Compound & Symmetry & System & Functional & Result & measured \\
\hline
TiTaAlN & P$\bar{6}$m2 & - & DFT-PBEsol & lowest Γ-point phonon frequency excluding acoustic modes (imaginary reported as negative) 71.39 cm⁻¹; phonon-induced electrical resistivity parallel to the basal plane at room temperature 17.27 micro-ohm cm; phonon-limited electrical resistivity ρ$_c$ at room temperature 60.37 micro-ohm cm; e-ph coupling constant 0.349; electron mean free path (EMFP) at room temperature 6.453 nm & - \\
CsKPbF$_6$ & P3m1 & under biaxial strain of -3% in the (0001) plane, other dimensions fixed & DFT (r2SCAN) & lowest Γ-point phonon frequency excluding acoustic modes (imaginary reported as negative) 20.45 cm⁻¹; ⟨ε$_∞$⟩ 2.353; directionally averaged long-wavelength refractive index 1.534; Δn (n$_e$ − n$_o$) -0.021 & - \\
Ga$_2$NSb & Pmc2$_1$ & - & DFT-PBEsol & lowest Γ-point phonon frequency excluding acoustic modes (imaginary reported as negative) 36.92 cm⁻¹ & - \\
layered LCO & R$\bar{3}$m & +2.4% [1$\bar{1}$00] uniaxial strain & DFT (r2SCAN) & lowest Γ-point phonon frequency excluding acoustic modes (imaginary reported as negative) 217.2 cm⁻¹; average κ$_L$ at room temperature 27.38 W/m·K; lattice thermal conductivity κ$_⊥$ (normal to c) at room temperature 37.34 W/m·K; c-axis lattice thermal conductivity at room temperature 7.448 W/m·K; Tr(κ$_L$)/3 at room temperature with zero isotopic mass variance 27.95 W/m·K & unstrained LiCoO2 (R-3m): thermal conductivity 4 W/(m K) (polycrystal, 280 K, steady-state) \\
LiZrRhSn & F$\bar{4}$3m & - & PET-MAD-S 1.6 (machine-learned potential) & lowest Γ-point phonon frequency excluding acoustic modes (imaginary reported as negative) 153.9 cm⁻¹; average κ$_L$ at room temperature 6.285 W/m·K; Tr(κ$_L$)/3 at room temperature with zero isotopic mass variance 6.471 W/m·K & - \\
Ag$_2$GaBSSe$_3$ & P1 & under biaxial strain of +2% in the (001) plane, other dimensions fixed & DFT-PBEsol & lowest Γ-point phonon frequency excluding acoustic modes (imaginary reported as negative) 30.19 cm⁻¹ & - \\
BCl$_3$ (trichloroborane) & P6$_3$/m & under an applied pressure of 1 GPa & PBEsol+D3(BJ) & lowest Γ-point phonon frequency excluding acoustic modes (imaginary reported as negative) 54.34 cm⁻¹ & - \\
NbFe$_2$In & Fm$\bar{3}$m & (110) in-plane biaxial strain of -1% & DFT (r2SCAN) & lowest Γ-point phonon frequency excluding acoustic modes (imaginary reported as negative) 197.3 cm⁻¹ & - \\
ScSbO4 & C2/m & - & DFT-PBEsol & lowest Γ-point phonon frequency excluding acoustic modes (imaginary reported as negative) 99.93 cm⁻¹; ⟨ε$_∞$⟩ 4.007; directionally averaged long-wavelength refractive index 2.002 & - \\
GaTeCl & P2$_1$/m & - & rVV10 & lowest Γ-point phonon frequency excluding acoustic modes (imaginary reported as negative) 50.49 cm⁻¹ & - \\
Rb$_2$PdH$_2$ & I4/mmm & - & PET-OMat-S (machine-learned potential) & lowest Γ-point phonon frequency excluding acoustic modes (imaginary reported as negative) 45.12 cm⁻¹ & - \\
Sr2CN2I2 & C2/m & - & DFT (r2SCAN) & lowest Γ-point phonon frequency excluding acoustic modes (imaginary reported as negative) 48.97 cm⁻¹; average κ$_L$ at room temperature 1.586 W/m·K; Tr(κ$_L$)/3 at room temperature with zero isotopic mass variance 1.586 W/m·K & - \\